DFT results

Compound	Symmetry	Case	Theory	Remark	Result	observed
Sr₄IrO₆	R3̄c, rhombohedral	silver dopant on an iridium site, substitution level 1/4	N12	doubtful: it includes the strain energy of another functional's geometry	energy of substitution 2.4 eV	-
ZrPdAg	P63/mmc	(11-20) surface, 7.1 Å film	EAM (force field)	-	surface formation energy 1.4 J/m2	-
cubic NbC	-	-	r2SCAN+SOC	-	electronic density of states near the Fermi level (within about 0.4 eV) 0.354 states/eV per atom	-
(100)-oriented KNaCdSnS₄ surface	I4̄, tetragonal	thickness t = 17.4 Å	sX-LDA	-	electron affinity (EA) 4.2 eV	-
VInGa₃	R3̄m, rhombohedral	-	DFT-PBEsol	-	net spin moment 0.1 μB per atom	-
chalcopyrite CuAlSe2	I-42d	Sn substituting for Se, 1 in 16	r2SCAN+D3(BJ)	-	energy of substitution 3.4 eV	-
ZnS	Cm, monoclinic	-	PBEsol+D3(BJ)	-	calculated width of the largest electronic gap close to EF 1.973 eV; calculated energy gap between occupied and unoccupied states 1.973 eV	ZnS (zincblende, F-43m): band gap = 3.66 eV (300 K, direct)
La₂Ir₄GaSi₃	P4̄m2, tetragonal	neutral gallium antisite on the silicon site (5-fold site), 30-atom supercell	BLYP	-	electronic density of states near the Fermi level (within about 0.4 eV) 0.553 states/eV per atom	-
Ag5SbS4	Cmc21	Pb substituting for Sb, 1 in 4	DFT-HSE06	-	calculated width of the largest electronic gap close to EF 1.397 eV	undoped Ag5SbS4 (stephanite, Cmc21): band gap = 1.62 eV (powder, diffuse reflectance spectroscopy)
Mg₃ZrPt₂	Pmc2₁, orthorhombic	neutral magnesium vacancy (next to 6 Mg, 4 Pt and 2 Zr), 24-atom supercell	r2SCAN+SOC	-	electronic density of states near the Fermi level (within about 0.4 eV) 0.497 states/eV per atom	-
Na₂ThAs₂	P3̄m1, trigonal	-	DFT-r2SCAN	-	me* 0.63 mₑ	-
CuAlTiS₄	Imma, orthorhombic	neutral titanium antisite on the aluminum site, 28-atom supercell	mTASK	-	electronic density of states near the Fermi level (within about 0.4 eV) 0.275 states/eV per atom	-
wurtzite BP	-	neutral phosphorus self-interstitial, 36-atom supercell, B-rich conditions	PET-OMat-S (machine-learned potential)	-	defect formation energy 8.1 eV	-
In₄AlAsSb₄	Imm2, orthorhombic	phosphorus dopant on an antimony site (site 2 of 4), substitution level 1/12	DFT-PBEsol	-	energy of substitution -0.2 eV	-
CrIr2Rh	I-4m2	(100) surface, 7.5 Å film	DFT-r2SCAN	-	surface formation energy 2.8 J/m2	-
(110)-oriented Y₂IrNi surface	Fm3̄m, cubic	thickness t = 4.8 Å	DFT-HSE06	-	WF 2.9 eV	-
ZrPtS₂Se₂	P3̄m1, trigonal	arsenic dopant on a selenium site, substitution level 1/8	r2SCAN+D3(BJ)	-	calculated energy gap between occupied and unoccupied states 0.000 eV	-
Sr2Ag3In6	P-62m	(10-10) surface, 7.3 Å film	DFT-PBEsol	-	WF 3.5 eV	-
MnS	Cmc2₁, orthorhombic	antimony dopant on a sulfur site, substitution level 1/16	optPBE-vdW	doubtful: it includes the strain energy of another functional's geometry	energy of substitution 3.5 eV	-
FePdSb4	P21/c	(001) surface, 6.4 Å film	optB88-vdW	-	calculated bandgap 0.0 eV	-
Ba₂Cu₂HfS₅	C2/m, monoclinic	-	PET-MAD-S 1.6 (machine-learned potential)	-	bulk modulus K 58 GPa	-
Y₃Ag₂Al₇	C2/m, monoclinic	lead dopant on an aluminum site (6-fold site), substitution level 1/21	DFT (LDA)	doubtful: it includes the strain energy of another functional's geometry	energy of substitution 1.0 eV	-
TiNbWAl9	Cm	neutral Al vacancy (next to 8 Al, 1 Nb and 3 Ti), 36-atom cell	HSE03+SOC	-	electronic density of states near the Fermi level (within about 0.4 eV) 0.265 states/eV per atom	-
(010)-oriented NaSnF₂Br surface	P2₁/m, monoclinic	thickness t = 6.1 Å	DFT (LDA)	-	calculated minimum direct energy gap 3.535 eV	-